Simulation summary

## Ir<sub>3</sub>Ni(11-20) surface [P-6m2], film 6.7 angstroms in thickness
BLYP results
vacuum work function: 4.14 eV

## Ba<sub>2</sub>GeO<sub>2</sub>Te<sub>2</sub> [P2<sub>1</sub>/m]
DD-RSH-CAM results
calculated largest gap near E<sub>F</sub>: 2.152 eV
calculated ε(lowest unoccupied) − ε(highest occupied): 2.152 eV

## RbAg<sub>2</sub>Cl<sub>3</sub> [Immm]
HSE06 results
calculated E<sub>gap</sub>: 2.95 eV

## Sr4Ag [Fmmm]
r2SCAN+rVV10 results
V/N: 43.8 Å³/atom

## SC16 GaAs(001) surface, film 6.9 angstroms in thickness
WC results
IP: 5.24 eV
observed: GaAs (F-43m): ionisation energy 5.68 eV ((001) face, 4x6 reconstruction, work function plus Fermi level position)

## Hf3Zr2S6Se4 [P3m1]
HSE06+D3(BJ) results
calculated largest gap near E<sub>F</sub>: 0.875 eV
calculated ε(lowest unoccupied) − ε(highest occupied): 0.875 eV

## Ti<sub>3</sub>ZnO [Cmcm]
r2SCAN+D3(BJ) results
density of states within about 0.4 eV of the Fermi energy: 0.649 states/eV per atom

## WMn2Si [Fm-3m], (110) surface, 4.1 Å film
WC results
density of states within about 0.2 eV of the Fermi energy: 1.121 states/eV per atom
spin polarization near E<sub>F</sub>: -22.36 %
highest spin moment of any atom: 1.471 Bohr magnetons

## MgCuAs [P63mc], (10-10) surface, 10.6 Å film
PET-OMat-S (machine-learned potential) results
E<sub>surf</sub>: 0.96 J/m²

## ordered LaP<sub>0.2</sub>Sb<sub>0.8</sub> [I4/mmm], neutral Sb vacancy (V<sub>Sb</sub>) (site 2 of 2), pure-element reservoirs, 30-atom supercell
r2SCAN results
energy of formation: 3.44 eV

## TaTiCo<sub>4</sub>Al<sub>10</sub> [C2/m]
OFR2 results
remark: doubtful: it includes the strain energy of another functional's geometry
mixing energy relative to TiCo<sub>2</sub>Al<sub>5</sub> and TaCo<sub>2</sub>Al<sub>5</sub> in the P2/m structure: -0.113 meV per atom

## CrB-type VB(100) surface, film 4.5 angstroms in thickness
SCAN+rVV10 results
remark: doubtful: it includes the strain energy of another functional's geometry
E<sub>surf</sub>: 4.81 J/m²

## Ti<sub>2</sub>TaRu<sub>6</sub>Al<sub>3</sub>(10-10) surface [P-3m1], film 7.4 angstroms in thickness
r2SCAN results
E<sub>surf</sub>: 2.92 J/m²

## AlAsSiS [P3m1]
GW (G0W0@HSE06) results
calculated E<sub>gap</sub>: 2.28 eV

## YMnC<sub>2</sub>(11-20) surface [P6<sub>3</sub>/mmc], film 5.0 angstroms in thickness
HSE06 results
remark: doubtful: it includes the strain energy of another functional's geometry
E<sub>surf</sub>: 2.10 J/m²

## rock-salt KCl [Fm-3m], O substituting for Cl, 6.25% O
PBEsol results
total magnetization of the cell: 1 Bohr magnetons
highest spin moment of any atom: 0.525 Bohr magnetons

## post-perovskite CaSnO<sub>3</sub>(110) surface, film 12.0 angstroms in thickness
HSEsol results
IP: 6.67 eV
observed: CaSnO3 (Pnma): ionisation energy 8.207 eV (film, 17 nm, in situ UPS)

## Sc<sub>2</sub>PbZrO<sub>6</sub> [Pmn2<sub>1</sub>], neutral Zr vacancy (V<sub>Zr</sub>), pure-element reservoirs, 40-atom supercell
r2SCAN results
energy of formation: 11.27 eV

## Ca<sub>2</sub>Ni<sub>4</sub>Al<sub>3</sub>Ga [C222]
PBEsol results
V/N: 16.2 Å³/atom

## HfFeNiSi<sub>2</sub> [I-4m2]
PBEsol results
density of states within about 0.2 eV of the Fermi energy: 0.576 states/eV per atom
polycrystalline shear modulus in the Voigt-Reuss-Hill approximation: 105.3 GPa
Hill-averaged Young's modulus: 268.6 GPa
C<sub>11</sub>: 304.4 GPa
C<sub>12</sub>: 140.3 GPa
C<sub>13</sub>: 141.2 GPa

## Fe4Co4Ni5 [I4/m], (100) surface, 8.9 Å film
MEAM (force field) results
E<sub>surf</sub>: 2.27 J/m²

## Ti<sub>2</sub>PSe<sub>2</sub> [R-3m], 2D form, 3L
r2SCAN+D3(BJ) results
energy of cleavage: 0.51 J/m²

## LuZnPO [C2/m]
r2SCAN results
V/N: 15.8 Å³/atom

## Zr<sub>3</sub>SiO<sub>8</sub> [I-42m], S incorporated on the O sublattice (S<sub>O</sub>) (4-fold site), 1-in-32 replacement
r2SCAN+rVV10 results
substitutional energy: 4.58 eV

## SrRhCoSi<sub>2</sub> [I-4m2], Ni incorporated on the Si sublattice (Ni<sub>Si</sub>), 1-in-10 replacement
r2SCAN results
density of states within about 0.4 eV of the Fermi energy: 0.490 states/eV per atom

## LaCo2BP [I4mm]
rVV10 results
density of states within about 0.4 eV of the Fermi energy: 0.631 states/eV per atom

## As<sub>2</sub>Se<sub>3</sub> [C2/m]
r2SCAN+rVV10 results
calculated largest gap near E<sub>F</sub>: 0.832 eV
calculated ε(lowest unoccupied) − ε(highest occupied): 0.832 eV
observed: As2Se3 (amorphous): optical gap 1.8 eV (bulk glass)

## Li<sub>3</sub>AlGa<sub>2</sub>O<sub>6</sub> [Cm]
PBEsol results
V/N: 10.6 Å³/atom

## Mo2Ir3Si4 [Imm2]
r2SCAN results
formation energy: -0.45 eV atom⁻¹

## HfVS<sub>4</sub> [P-3m1], neutral Hf-on-vanadium antisite (Hf<sub>V</sub>), 36-atom supercell
HSE06+D3(BJ) results
remark: doubtful: the cells may differ in a second way, such as a distortion that only some of them made, so their differences needn't come from the stated change
density of states within about 0.4 eV of the Fermi energy: 0.043 states/eV per atom
total magnetization of the cell: 5 Bohr magnetons
highest spin moment of any atom: 1.188 Bohr magnetons

## TiVInC [P6<sub>3</sub>mc]
r2SCAN+rVV10 results
density of states within about 0.2 eV of the Fermi energy: 0.613 states/eV per atom

## Ti<sub>2</sub>NbAl<sub>3</sub> [Cmmm]
rev-vdW-DF2 results
density of states within about 0.4 eV of the Fermi energy: 0.710 states/eV per atom